Computed values

Task: estimate the DFT-PBE result for NaCl-type barium monoselenide (at 0.5 GPa) (remark: without LO-TO splitting).
Answer: ω_max(Γ) 104 1/cm
When BaSe (Fm-3m) at ambient pressure is measured, the highest zone-centre phonon is 100 cm⁻¹ (infrared reflection TO mode).

Q: What does DFT-PBEsol give for Al2GaN3 (I4/mmm, No. 139)?
A: The bulk modulus K is 253 GPa.

Task: estimate the DFT-r2SCAN result for In2PAs (Ima2).
Answer: theoretical VBM–CBM gap 0.5 eV

Q: What does DFT-PBEsol give for LaYGa2O6 (R32) (remark: doubtful)?
A: The hole effective mass mh* harmonically averaged over directions is 1.678 m_0.

Task: estimate the LDA (VWN) result for zinc-blende GaN (F-43m) (+3% biaxial strain in the (001) plane).
Answer: theoretical VBM–CBM gap 1.4 eV
In the lab, unstrained GaN (zincblende, F-43m) shows a band gap of 3.23 eV (direct, modulated photoreflectance).

Q: What does DFT-PBE give for Hf2Zr3O10 (I4/mmm) (+1% biaxial strain in the (001) plane)?
A: The CBM effective mass is 0.90 m_0.

Task: estimate the optB88-vdW result for GaAlC (F-43m, No. 216).
Answer: Fermi-level density of states 0.307 states/eV per atom and Fermi velocity averaged over the Fermi surface 9.371 10⁵ m/s

Task: estimate the DFT-PBEsol result for CrPbO4 (Cmmm, No. 65) (-0.5% biaxial strain in the (001) plane).
Answer: maximum first-shell bond length around lead 2.195 angstrom and strain along the (001) plane normal 0.389 %

Q: What does PET-OMat-S (machine-learned potential) give for HfMoN2 (P-6m2) (remark: without LO-TO splitting)?
A: The ω_max(Γ) is 565 1/cm.

Q: What does SevenNet-0 (machine-learned potential) give for Ga3PAs2 (P3m1, No. 156) (-1.5% biaxial strain in the (0001) plane)?
A: The elastic strain energy is 3.772 meV/atom and the mean in-plane normal stress in the tension-positive convention is -1.796 GPa.

Task: estimate the RPBE result for caesium hexafluoroplatinate(IV) (P-3m1, No. 164) (remark: doubtful: it includes the strain energy of another functional's geometry).
Answer: formation energy per atom -2.1 eV per atom

Task: estimate the DFT-PBEsol result for K5Cl3Br2 (R-3m) (+2.4% shear strain between [0001] and [11-20]).
Answer: hole effective mass mh* harmonically averaged over directions 2.232 m_0, elastic strain energy 0.789 meV/atom and τ 0.328 GPa

Task: estimate the DFT-r2SCAN result for TiWCN (R3m, No. 160) (at 12 GPa).
Answer: average volume per atom 10 Å³/atom

Task: estimate the DFT-PBE result for CaSnSe2 (R-3m, No. 166).
Answer: hole effective mass mh* harmonically averaged over directions 0.268 m_0

Q: What does DFT-PBE give for hafnium titanate (Pmmm, No. 47) (+4.5% shear strain between [100] and [010])?
A: The theoretical VBM–CBM gap is 1.8 eV.
When HfTiO4 (orthorhombic, Pbcn) is measured, the optical gap is 3.42 eV (film, annealed, indirect allowed transition, XPS Hf:Ti 0.38:0.62, optical absorption).

Q: What does DFT-PBE give for LaFeSi (P4/nmm, No. 129) (at 15 GPa)?
A: The density of states N(E) averaged over approximately EF ± 0.2 eV is 0.823 states/eV per atom.

Q: What does DFT-PBE give for Cd5S3Se2 (R3m, No. 160)?
A: The formation energy per atom is -0.6 eV per atom.

Task: estimate the DFT-r2SCAN result for Na2H3CO4F (P21/m, No. 11) (+2% biaxial strain in the (010) plane).
Answer: maximum first-shell bond length around sodium 2.525 angstrom and strain along the (010) plane normal -0.876 %

Task: estimate the DFT-PBEsol result for ZrSiC2 (P63mc, No. 186).
Answer: hole effective mass mh* harmonically averaged over directions 0.640 m_0

Q: What does revPBE+D3(BJ) give for an atomically thin sheet of LaOBiS2 (+0.8% biaxial strain in its plane)?
A: The IP is 5.2 eV.

Task: estimate the DFT-PBEsol result for an atomically thin sheet of HfZrTaS6 (+3% biaxial strain in its plane).
Answer: vacuum work function 5.3 eV

Task: estimate the DFT (LDA) result for aluminium nitride (Fm-3m, No. 225) (remark: without LO-TO splitting).
Answer: ω_max(Γ) 482 1/cm
When AlN (F-43m) is measured, the highest zone-centre phonon is 646 cm⁻¹ (film, infrared spectroscopic ellipsometry).

Task: estimate the DFT (LDA) result for Ge2Au2Te5 (P-3m1, No. 164) (remark: doubtful).
Answer: density of states N(E) averaged over approximately EF ± 0.2 eV 0.406 states/eV per atom

Q: What does optB88-vdW give for HfZr2TiO8 (P-4m2, No. 115)?
A: The theoretical VBM–CBM gap is 2.4 eV.